Formula, Symmetry, System, Functional, Remark, Result, experiment
Sc3NSe3, P-62m, "point defect C_N, dopant: C, 16.7%", PBE+D3(BJ), -, density of states within about 0.4 eV of the Fermi level 0.141 states/eV per atom, -
CrSi2, P6422, "(0001) surface, 10.5 Å film", r²SCAN, -, mean distance to the nearest neighbour 2.396 Å; distance between the film's outermost nuclei 8.509 Å; shortest distance between two atoms 2.334 Å, -
(1 0 0)-oriented VTiGe2Si2 surface, C2, thickness t = 6.2 Å, LDA, -, density of states within about 0.2 eV of the Fermi level 0.690 states/eV per atom, -
delafossite InCuO2, -, "point defect Hg_In, 1 out of 7", PBEsol, -, largest spin moment on one atom 0.100 μB, -
Al5InP3As3, Cm, -, PBEsol, -, shortest distance between two atoms 2.383 Å, -
(1 0 0)-oriented Ti4CN surface, I-4m2, thickness t = 4.2 Å, vdW-DF-cx, doubtful: it includes the strain energy of another functional's geometry, surface energy 2.29 J/m2, -
(1 0 0)-oriented PtHfGe2 surface, Pmn21, thickness t = 7.6 Å, PET-OMAD-S (machine-learned potential), -, surface energy 1.45 J/m2, -
In2Pt10AsP, Pmmm, "neutral point defect As_In, 28-atom simulation cell", r²SCAN+rVV10, -, density of states within about 0.4 eV of the Fermi level 0.295 states/eV per atom, -
(0 0 1)-oriented rocksalt HfN surface, -, thickness t = 13.6 Å, PBE, -, mean distance to the nearest neighbour 2.214 Å; distance between the film's outermost nuclei 11.49 Å; shortest distance between two atoms 2.119 Å, -
CdBe4Au3, R3, -, PBEsol, -, density of states within about 0.4 eV of the Fermi level 0.194 states/eV per atom, -
(0 1 0)-oriented Tl3AsSe2S surface, Cm, thickness t = 4.8 Å, SevenNet-l3i5 (machine-learned potential), -, surface energy 0.10 J/m2, -
BiSbSe3, R3m, "2D slab, N = 3 layers", LDA, -, calculated band gap 0.18 eV, -
Al4PAs2Sb, Pm, "neutral As vacancy (site 2 of 2), 32-atom cell, from the pure elements", PBE, -, defect formation energy 3.11 eV, -
(1 0 0)-oriented ZrNa4CO6 surface, C2, thickness t = 9.3 Å, PBE0@PBE, -, ionization energy 6.01 eV, -
CaCuPt4, Cmmm, -, revPBE, -, calculated band gap 0.00 eV, -
K2SiO3, Cmcm, -, SevenNet-0+D3(BJ) (machine-learned potential), -, volume 14.0 Å³/atom, K2SiO3 (P21/c): volume = 16.80 Å³/atom (diffraction)
CoMoSi, F-43m, -, PBEsol, without LO-TO splitting, top optical phonon 334 cm-1, -
Hg2ZnTe3, Imm2, -, r²SCAN, -, lattice constant a 4.529 Å; lattice constant b 13.59 Å; lattice constant c 6.436 Å; density 7.119 g/cm³; mean distance to the nearest neighbour 2.715 Å; shortest distance between two atoms 2.644 Å, -
Al3Cu2Ag, P2/m, -, PET-OMAD-S (machine-learned potential), -, shear modulus (Hill average) 45.76 GPa; Young's modulus (Hill average) 121.1 GPa; Poisson's ratio (Hill average) 0.323; longitudinal speed of sound in a polycrystal 5.327 km/s; transverse speed of sound in a polycrystal 2.722 km/s; elastic Debye temperature 375.3 K, -
(0 0 1)-oriented Zr3CN2 surface, I4/mmm, thickness t = 20.8 Å, PBEsol, -, surface energy 1.38 J/m2, -
CSi2, P-3m1, -, PET-OMat-S (machine-learned potential), -, volume 12.9 Å³/atom, -
AlGa3O6, Cm, -, MS2, doubtful: it includes the strain energy of another functional's geometry, energy of formation -2.13 eV/atom, -
Si2CGe, R3m, "Al substituting for Si (next to 4 C), 1 in 16", PBE, -, lattice constant a 3.452 Å; lattice constant c 35.88 Å; mean distance from the doped site to its 4 nearest neighbours 2.121 Å; change in volume per atom 0.633 %, -
Sn2HfSSe5, Cm, "2D slab, 1 monolayer", SevenNet-l3i5+D3(BJ) (machine-learned potential), -, cleavage energy 0.37 J/m2, -
(1 0 0)-oriented CdPdHf4 surface, C2/m, thickness t = 17.8 Å, PET-MAD-S 1.6 (machine-learned potential), -, surface energy 2.79 J/m2, -
(0 0 1)-oriented tetragonal rutile VO2 surface, -, thickness t = 5.6 Å, PBEsol, -, work function 4.80 eV, VO2 (P21/c): work function = 4.81 eV
(1 1 0)-oriented bcc Nb surface, -, thickness t = 18.7 Å, PBE, -, calculated band gap 0.00 eV, "bulk Nb (Im-3m): band gap = 0 eV (a metal, no gap)"
Al2GaInN4, P-42m, "neutral point defect V_In, 32-atom cell, μi = μi(pure element)", r²SCAN, -, defect formation energy 5.77 eV, -
Mn3Si, Fm-3m, "(110) surface, 7.9 Å film", r²SCAN, doubtful, density of states within about 0.2 eV of the Fermi level 0.861 states/eV per atom; largest spin moment on one atom 3.188 μB, -
Nb2Pb4AlScO12, Amm2, -, PBEsol, -, calculated band gap 2.33 eV, -
alpha-Si3N4, P31c, "point defect C_N (site 4 of 4), 1 out of 16", PBEsol, -, lattice constant a 7.811 Å; lattice constant c 5.639 Å; mean distance from the doped site to its 3 nearest neighbours 1.813 Å; change in volume per atom 1.028 %, -
BiSbSe2I2, Pmc21, -, PET-OMAD-S+D3(BJ) (machine-learned potential), -, bulk modulus 31 GPa, -